First-principles data

[r²SCAN] Cd4Se3Te in P3m1, Sb_Se (site 3 of 3), 8.33% Sb: lattice parameter a = 4.416 Å, length of lattice vector c = 14.59 Å, average bond length at the dopant site (4 nearest neighbors) = 2.767 Å, ΔV_atom/V_atom = 1.127 %
[PBE] Pb2ZrTiO6 in P4mm: lattice parameter a = 5.672 Å, length of lattice vector c = 4.433 Å, crystallographic density Dx = 7.561 g/cm^3, average nearest-neighbour interatomic distance = 2.047 Å, avg. distance from Pb to its 4 NNs = 2.534 Å
[PBE] β-SiC: lattice parameter a = 4.380 Å; vs experimental value: a = 4.358 Å (β)
[PBE+D3(BJ)] MoTaSSe3 in P3m1, P_Se (site 2 of 3), 1 in 12: lattice parameter a = 3.319 Å, length of lattice vector c = 12.33 Å, average bond length at the dopant site (3 nearest neighbors) = 2.442 Å, ΔV_atom/V_atom = -1.444 %
[r²SCAN] Cu2SrSb2 in P4/nmm, Cd_Sb (5-fold site), 12.5% Cd: lattice parameter a = 4.631 Å, length of lattice vector c = 10.51 Å, average bond length at the dopant site (5 nearest neighbors) = 2.746 Å, ΔV_atom/V_atom = 0.309 %
[PBEsol] Nb3TaS8 in Cmmm: lattice parameter a = 8.477 Å, lattice parameter b = 8.487 Å, length of lattice vector c = 6.591 Å, crystallographic density Dx = 5.015 g/cm^3, average nearest-neighbour interatomic distance = 2.407 Å, closest atom–atom distance = 2.403 Å
[r²SCAN] Ga5InAs6 in P3m1: lattice parameter a = 8.088 Å, length of lattice vector c = 20.06 Å
[PBEsol] BiSb3Se2Te4, atomically thin sheet: lattice parameter a = 4.173 Å, lattice parameter b = 7.235 Å, thickness d from the bottommost to the topmost atom = 7.088 Å
[PBEsol] NiPdSi in Cm, Cu_Si (next to 4 Ni and 5 Pd), 1 in 9: lattice parameter a = 6.547 Å, lattice parameter b = 11.63 Å, length of lattice vector c = 2.928 Å, average bond length at the dopant site (9 nearest neighbors) = 2.488 Å, ΔV_atom/V_atom = -1.029 %
[r²SCAN] Nb3TaC2N2 in Pmm2: lattice parameter a = 2.863 Å, lattice parameter b = 6.018 Å, length of lattice vector c = 5.188 Å
[rev-vdW-DF2] MoWSe2Te2 in P-6m2, P_Se, 25% P: lattice parameter a = 3.403 Å, length of lattice vector c = 13.37 Å, average bond length at the dopant site (3 nearest neighbors) = 2.440 Å, ΔV_atom/V_atom = -2.283 %
[r²SCAN] TiO2-II: lattice parameter a = 4.549 Å, lattice parameter b = 5.515 Å, length of lattice vector c = 4.909 Å; vs experimental value: a = 4.531, b = 5.501, c = 4.906 Å (powder, on the paper's own axes)
[PBEsol] VScGe2Si2 in Amm2: lattice parameter a = 3.637 Å, lattice parameter b = 3.616 Å, length of lattice vector c = 13.91 Å, crystallographic density Dx = 5.396 g/cm^3, average nearest-neighbour interatomic distance = 2.552 Å, closest atom–atom distance = 2.451 Å
[PBEsol] PdCo2 in P-6m2, Au_Pd, 25% Au: lattice parameter a = 2.615 Å, length of lattice vector c = 12.40 Å, average bond length at the dopant site (12 nearest neighbors) = 2.673 Å, ΔV_atom/V_atom = 2.047 %
[PBE+D3(BJ)] Ga2SeS in R3m, Sb_S, 1 in 7: lattice parameter a = 3.746 Å, length of lattice vector c = 23.21 Å, average bond length at the dopant site (3 nearest neighbors) = 2.609 Å, ΔV_atom/V_atom = 1.501 %
[PBEsol] CuAl2 in Pmmm: lattice parameter a = 2.686 Å, lattice parameter b = 3.668 Å, length of lattice vector c = 8.691 Å
[LDA] InAl3C3 in P-6m2: lattice parameter a = 3.380 Å, length of lattice vector c = 9.376 Å
[r²SCAN] beta-NaS: lattice parameter a = 4.443 Å, length of lattice vector c = 10.18 Å; vs experimental value: a = 4.494, c = 10.228 Å (β, Li2O2 type, X-ray diffraction)
[PBEsol] NbTaC2 in Pmm2, O_C (next to 2 Nb and 4 Ta), 1 in 16: lattice parameter a = 2.862 Å, lattice parameter b = 3.019 Å, length of lattice vector c = 5.232 Å, average bond length at the dopant site (6 nearest neighbors) = 2.292 Å, ΔV_atom/V_atom = -0.346 %
[PBEsol] body-centered cubic Mo: lattice parameter a = 3.128 Å; vs experimental value: a = 3.15 Å
[r²SCAN] Sn3Zn2O8 in P63mc, F_O (next to 3 Sn), 1 in 16: lattice parameter a = 6.330 Å, length of lattice vector c = 9.290 Å, average bond length at the dopant site (3 nearest neighbors) = 2.235 Å, ΔV_atom/V_atom = 1.917 %
[PBEsol] SnPbSe2 in P1: lattice parameter a = 4.249 Å, lattice parameter b = 7.365 Å, length of lattice vector c = 11.25 Å
[PBE+D3(BJ)] InTe in P63/mmc, Zn_In, 1 in 16: lattice parameter a = 4.312 Å, length of lattice vector c = 17.41 Å, average bond length at the dopant site (4 nearest neighbors) = 2.658 Å, ΔV_atom/V_atom = -1.768 %
[r²SCAN] AlMg2N2I in I-4m2: lattice parameter a = 3.904 Å, length of lattice vector c = 11.49 Å
[r²SCAN] TaVC2 in P4/mmm, W_V, 12.5% W: lattice parameter a = 3.079 Å, length of lattice vector c = 4.345 Å, average bond length at the dopant site (6 nearest neighbors) = 2.195 Å, ΔV_atom/V_atom = 0.829 %
[r²SCAN] MoWN2 in P3m1, S_N (site 1 of 8), 12.5% S: lattice parameter a = 2.873 Å, length of lattice vector c = 23.74 Å, average bond length at the dopant site (6 nearest neighbors) = 2.498 Å, ΔV_atom/V_atom = 4.975 %
[r²SCAN] AlBNSb in R3m, Zn_Al, 25% Zn: lattice parameter a = 3.409 Å, length of lattice vector c = 17.46 Å, average bond length at the dopant site (3 nearest neighbors) = 2.163 Å, ΔV_atom/V_atom = 0.721 %
[PBE] SnPb2S2Te in P3m1: lattice parameter a = 4.334 Å, length of lattice vector c = 10.63 Å, crystallographic density Dx = 6.960 g/cm^3, average nearest-neighbour interatomic distance = 3.003 Å, closest atom–atom distance = 2.969 Å
[PBEsol] Rh6MgAs4 in P-6m2, Fe_Rh (4-fold site), 1 in 18: lattice parameter a = 7.209 Å, length of lattice vector c = 3.623 Å, average bond length at the dopant site (4 nearest neighbors) = 2.346 Å, ΔV_atom/V_atom = -0.841 %
[r²SCAN] NbTi2N3 in Pmmm, C_N (site 3 of 4), 8.33% C: lattice parameter a = 3.046 Å, lattice parameter b = 4.307 Å, length of lattice vector c = 9.157 Å, average bond length at the dopant site (6 nearest neighbors) = 2.116 Å, ΔV_atom/V_atom = 0.498 %
[PBEsol] AlLiS2 in R3m: lattice parameter a = 3.760 Å, length of lattice vector c = 19.24 Å, crystallographic density Dx = 2.073 g/cm^3, average nearest-neighbour interatomic distance = 2.233 Å, closest atom–atom distance = 2.130 Å
[PBE] Al3GaSc2N6 in C2/m: lattice parameter a = 9.500 Å, lattice parameter b = 4.326 Å, length of lattice vector c = 6.031 Å, crystallographic density Dx = 4.567 g/cm^3, average nearest-neighbour interatomic distance = 2.101 Å, cell angle beta (conventional cell) = 107.8 °